First-principles data

BaZn3(NH2)3ClF4 [#1] by r²SCAN => calculated electronic band gap 3.91 eV
MnFe4CoSb4 [#82] by r²SCAN => calculated electronic band gap 0.00 eV
ordered Sn0.75Ge0.25S2 [#166] by HSE06 => calculated electronic band gap 1.57 eV
Mg2TiB4 [#166] by r²SCAN => calculated electronic band gap 0.00 eV
RbZn2GaSe3S [#15] by HSE06 => calculated electronic band gap 2.59 eV
Ni2PdTe2 [#11] by r²SCAN => calculated electronic band gap 0.00 eV
Ti3Ir2O10 [#51] by r²SCAN => calculated electronic band gap 0.00 eV
InTe (indium monotelluride) [#194] by r2SCAN+rVV10 => calculated electronic band gap 0.65 eV [measured: InTe (P63/mmc): band gap 2.1 eV (film, 1 layer, scanning tunnelling spectroscopy)]
YBiAlRhO6 [#2] by HSE06 => calculated electronic band gap 3.15 eV
Cu16RuSi7O24 [#1] by B3LYP => calculated electronic band gap 1.63 eV
Ca7SnNb8F48 [P1] by HSE06 => calculated electronic band gap 2.01 eV
Tl2ZrO5 [#62] by DD-r2SCANH with spin-orbit coupling => calculated electronic band gap 1.86 eV
RbSc8Cl8 [R-3m] by GGA-PBEsol => calculated electronic band gap 0.00 eV
CdZnGeSiN4 [#82] by HSE06 => calculated electronic band gap 3.18 eV
NaGaSe2 [I-42d] by HSE06 => calculated electronic band gap 2.81 eV
Zn23Cr7TiSnN32 [#8] by r²SCAN => calculated electronic band gap 1.22 eV
pyrochlore lutetium pyrogermanate by DD-r2SCANH with spin-orbit coupling => calculated electronic band gap 6.47 eV
AgHgZnGaSe4 [#82] by r2SCAN+rVV10 => calculated electronic band gap 0.54 eV
Ba7Cu8HgSi16O48 [#1] by HSE06 => calculated electronic band gap 3.65 eV
Ru3Zn [#164] by r²SCAN => calculated electronic band gap 0.00 eV
MgSc5Nb6O24 [P-1] by HSE06 => calculated electronic band gap 4.72 eV
LuAcS3 [#62] by r2SCAN+rVV10 => calculated electronic band gap 2.88 eV
Ba4Zr3TiO12 [#123] by HSE06 => calculated electronic band gap 3.37 eV
CsKGa2O(BO3)2 [#163] by HSE06 => calculated electronic band gap 5.41 eV
GdAg8Hg15ZnB7Se32 [#1] by r2SCAN+rVV10 => calculated electronic band gap 0.63 eV
GaCr8Te16 [#164] by r2SCAN+rVV10 => calculated electronic band gap 0.00 eV
PdPtIn2 [#123] by r²SCAN => calculated electronic band gap 0.00 eV
AgAu2In3O6 [#12] by HSE06 => calculated electronic band gap 1.21 eV
ordered Ga0.5Al1.5O3 [#146] by TASK => calculated electronic band gap 7.04 eV [measured: Ga0.5Al1.5O3 (alloy, R-3c): band gap 7.88 eV (film, XPS energy-loss onset)]
MgBe2(PO4)2 [#14] by HSE06 => calculated electronic band gap 7.61 eV
Zr3V2MnGe3 [#59] by r²SCAN => calculated electronic band gap 0.00 eV
Ac4TeSeS4 [#164] by HSE06 => calculated electronic band gap 3.16 eV